NiBaP2 (space group Pmma); hybrid DFT (HSE06); computed Eg 1.0 eV
GdZrN2 (space group R-3m); DFT (r2SCAN); net magnetization 1.7 Bohr magnetons per atom
YCd3 (space group Fm-3m); DFT (r2SCAN); bulk modulus B0 66 GPa
PtLi2Br5 (space group P-1); r2SCAN+rVV10; computed smallest direct band-gap energy Eg,dir 0.68 eV
CoCuLiF6 (space group P4_2nm); r2SCAN+U; maximum on-site magnetic moment 3.08 μB; spontaneous magnetization 0.00 T; min(E_non-FM) − EFM -17 meV per magnetic atom
rorisite (CaClF) (space group P4/nmm); DFT (r2SCAN); mass per unit volume 3.06 g/cm³; energy above the convex hull of competing phases -28 meV atom⁻¹; cohesive energy 4.94 eV per atom
InLi3 (space group R-3m); DFT (PBE); net magnetization 0.0 Bohr magnetons per atom
ThCsBrCl4 (space group Pnma); DFT (r2SCAN); formation energy -2.4 eV per atom
SmMgSn (space group I4/mmm); DFT (r2SCAN); volume per atom 27 Å^3/atom
LaPt3Be2 (space group P6/mmm); DFT (PBE); volume per atom 16 Å^3/atom
PtRb2H4 (space group P4_2/mnm); hybrid DFT (HSE06); computed Eg 4.5 eV
Mn2Ni6H (space group Fm-3m); DFT (r2SCAN); formation energy -0.2 eV per atom
TiLuRbO4 (space group P4/nmm); hybrid DFT (HSE06); computed smallest direct band-gap energy Eg,dir 3.75 eV; mass per unit volume 6.24 g/cm³; energy above the convex hull of competing phases 40 meV atom⁻¹
CrVO3(PO4) (space group P1); r2SCAN+U; formation energy -2.2 eV per atom
TlCoMn3O8 (space group P-3m1); r2SCAN+rVV10; bulk modulus B0 66 GPa
Ag2HgSI2 (space group Cmc21); r2SCAN+rVV10; mass per unit volume 6.34 g/cm³; energy above the convex hull of competing phases 4 meV atom⁻¹; cohesive energy 2.44 eV per atom; vs lab value: Ag2HgSI2 (orthorhombic): density 6.35 g/cm³ (X-ray density)
IrKGe3 (space group I4mm); DFT (r2SCAN); net magnetization 0.0 Bohr magnetons per atom
LaFe4P12 (space group Im-3); DFT (r2SCAN); G 130.2 GPa; E 309 GPa
K2CoPdF6 (space group P4/m), transition: Néel; PBE linear response, Monte Carlo; Néel temperature from linear-response theory 508 K
Mn2BaLiAs3 (space group Pmm2); DFT (r2SCAN); net magnetization 1.1 Bohr magnetons per atom
KCu3CdC6N6 (space group R3); DFT (r2SCAN); net magnetization 0.0 Bohr magnetons per atom
AlSrF5 (space group C2/c); DFT (r2SCAN); mass per unit volume 3.42 g/cm³; energy above the convex hull of competing phases 46 meV atom⁻¹; cohesive energy 5.41 eV per atom
ordered MgTe0.25Se0.75 (space group P-6m2); r2SCAN+rVV10; computed hydrostatic band-gap deformation potential (∂Eg/∂ ln V) 0.11 eV; pressure derivative of the band gap -1.8 meV per GPa; computed change in the minimum direct gap per unit volumetric strain -4.49 eV
glaserite-type K3NaSe2O8; hybrid DFT (HSE06); computed smallest direct band-gap energy Eg,dir 6.00 eV; mass per unit volume 3.10 g/cm³; energy above the convex hull of competing phases -1 meV atom⁻¹
TeO3 (space group Fddd); DFT (PBE); volume per atom 15 Å^3/atom; vs lab value: TeO3 (R-3c): volume 11.35 Å³/atom (diffraction)
CdMg3Ba2As4 (space group C222); hybrid DFT (HSE06); computed smallest direct band-gap energy Eg,dir 1.36 eV
BeMgH4 (space group I-4); DFT (r2SCAN); volume per atom 11 Å^3/atom
inverse spinel Mn2FeO4 (space group Imma); DFT (r2SCAN); volume per atom 11 Å^3/atom
Os5Y2B2 (space group R-3m); DFT (PBE); formation energy -0.3 eV per atom
BaSrAuBi (space group F-43m); hybrid DFT (HSE06); computed smallest direct band-gap energy Eg,dir 1.16 eV
AcOF (space group P4/nmm); hybrid DFT (HSE06); computed Eg 5.5 eV
TaLi2RbO4 (space group Ama2); the learned potential PET-MAD, at its own relaxed structure and not DFT's; MLIP-optimized volume 14.79 Å^3/atom; formation energy (MLIP relaxation, no DFT) -2.606 eV per atom; MLIP E_hull (MLIP-relaxed structure) 20 meV atom⁻¹